Calculations on a Br-on-Cl substitution ($\mathrm{Br_{Cl}}$) in Cu$_{3}$TeS$_{3}$Cl (R3m) (1 of 4 replaced) with HSE yield a computed widest band gap in the vicinity of the Fermi level of 1.912 eV and a computed E$_{LUMO}$ − E$_{HOMO}$ of 1.912 eV.
With GGA-PBEsol, we obtain for a neutral Sn interstitial in Cs2SnI6 (Fm-3m) (36-atom cell, from the pure elements) (remark: doubtful: it includes the strain energy of another functional's geometry) a formation energy of -0.93 eV.
When SnFeRu2 (Fm-3m) is measured, the ordered moment is 3.16 μB (for Fe, at 15 K, by neutron diffraction, on a powder). With GGA-PBEsol, we obtain for Heusler SnFeRu$_{2}$ a near-Fermi-level density of states (DOS, window half-width ≈ 0.4 eV) of 0.762 states/eV per atom, a spin polarisation of the electronic states near the Fermi level of 33.58 % and a largest local magnetic moment (spin contribution) of 3.032 μ_B.
With GGA-PBEsol, we obtain for WAlN2 (P3m1) a Debye characteristic temperature from elastic data of 507.1 K.
With GGA-PBE, we obtain for Pt$_{2}$Ge$_{3}$(001) surface (Pnma) (film 9.3 angstroms in thickness) a computed bandgap energy of 0.00 eV.
Calculations on ordered CdSe$_{0.5}$S$_{0.5}$ (P-4m2) with DFT-LDA yield an incompressibility of 60 GPa.
Calculations on the (010) surface of WMo3 (Cmmm) (4.5 Å film) with PW91 yield a computed bandgap energy of 0.00 eV.
Calculations on a free-standing 2D crystal of BiSbI$_{6}$ (R3) (3L) with HSE06@PBE yield a computed minimum direct band gap of 2.786 eV.
With DFT-LDA, we obtain for a free-standing 2D crystal of Janus SnSSe (P3m1) (2L) (remark: doubtful) a conduction band minimum below the vacuum level of 5.74 eV.
With GGA-PBE, we obtain for CsK3Pt2C4 (P3m1) an electron band mass of 0.31 m0.
Calculations on Bi$_{2}$Fe$_{2}$Rb (I4/mmm) with GGA-PBEsol yield a magnetic moment per atom of 0.89 μ_B/atom.
Calculations on the (110) surface of Ta2WRu (P4/mmm) (4.5 Å film) with r2SCAN+SOC yield a work function of 4.50 eV.
With r²SCAN, we obtain for ordered AlSe$_{0.5}$S$_{0.5}$(100) surface (Pmn2$_{1}$) (film 9.4 angstroms in thickness) a conduction band minimum below the vacuum level of 4.08 eV.
Calculations on Si$_{4}$Ge$_{3}$C (Cm) with PET-MAD-S 1.6 (machine-learned potential) yield a formation energy from the elements of 0.24 eV atom⁻¹.
Calculations on an In-on-Ge substitution ($\mathrm{In_{Ge}}$) (site 4 of 9) in ordered Ge$_{0.9}$Si$_{0.1}$ (R3m) (1 of 36 replaced) with DFT-LDA yield a substitutional energy of 0.80 eV.
With DFT-LDA, we obtain for a P-on-Te substitution ($\mathrm{P_{Te}}$) in BiKTe$_{2}$ (R-3m) (-0.8% biaxial strain in the (0001) plane, 1/14 doping) (remark: doubtful) a total magnetic moment per cell of 0.447 μ_B and a largest local magnetic moment (spin contribution) of 0.025 μ_B.